Simulation summary

formula; symmetry; system; expt.; functional; remark; computed band gap Eg [eV]
LiHTe; Pmc21; (110) face, 11.2 Å thick film; -; HSE06 hybrid DFT; -; 3.26
Ga2Mg3Bi3; Fmmm; -; -; DFT (PBEsol); -; 0.00
V11Co; Immm; (001) face, 6.1 Å thick film; -; DFT-LDA; -; 0.00
InGaS3; Cmc21; -; InGaS3 (P61): band gap = 2.73 eV (imaging spectroscopic ellipsometry); HSE06+D3(BJ); -; 2.81
ordered ZrRhSb0.25As0.75; P-43m; -; -; DFT (PBEsol); -; 1.19
MnZn2N3; Cmc21; (100) face, 4.7 Å thick film; -; HSE06 hybrid DFT; not the ground state; 1.32
Mg3Y2Cu2; Cmmm; -; -; HSE06 hybrid DFT; doubtful: it relaxed to a cell whose proportions differ from the given one's by over 8%; 0.00
RuPt5Pd4; P4/mmm; (110) surface, 7.7 Å film; -; HSE12s; -; 0.00
Ta4W3; Cm; -; -; HSE06 hybrid DFT; -; 0.00
HfPd2Sn; -; (110)-oriented slab, around 9 angstroms thick, outermost hafnium swapped out for titanium; -; HSEsol; -; 0.00
CaSb2O4; C2/m; -; -; r2SCAN+D3(BJ); -; 3.07
Mg6Pt5Ag; P2/m; (001) face, 13.7 Å thick film; -; HSE06 hybrid DFT; -; 0.00
YScAs; P4/nmm; (100) face, 6.1 Å thick film; -; DFT-LDA; -; 0.00
Tl2LaInO4; P2/m; -; -; DFT (PBEsol); -; 0.55
ZnIn2Se4; P-42m; -; ZnIn2Se4 (phase not stated): band gap = 1.82 eV (one of three discrepant reported values); DFT-LDA; -; 0.86
Mn2Al3Cd9; C2; -; -; DFT (PBEsol); -; 0.00
ordered Ba0.5Sr0.5NiO3; P-6m2; -; -; HISS+SOC; -; 3.89
Ag3VS3Se; R3m; -; -; HSE06 hybrid DFT; -; 1.72
LaYRu2Pb2Si2; P-1; -; -; HSE06 hybrid DFT; -; 0.00
Cs5HF4; I4/m; (110) face, 6.7 Å thick film; -; HSE12s; -; 3.23
Li2BaAs2; I4/mmm; (100) face, 9.0 Å thick film; -; HSE03; -; 0.63
Mo3Se2S2Te2; Cm; -; -; DD-r2SCANH; -; 1.09
Ta4SnC2P; -; (11-20)-oriented slab, ~8 Å thick, indexed on the ordered crystal's axes, outermost Sn replaced by Si; -; HSE06 hybrid DFT; -; 0.00
CdZn2S3; Imm2; (100) face, 9.7 Å thick film; -; HSE06 hybrid DFT; -; 3.10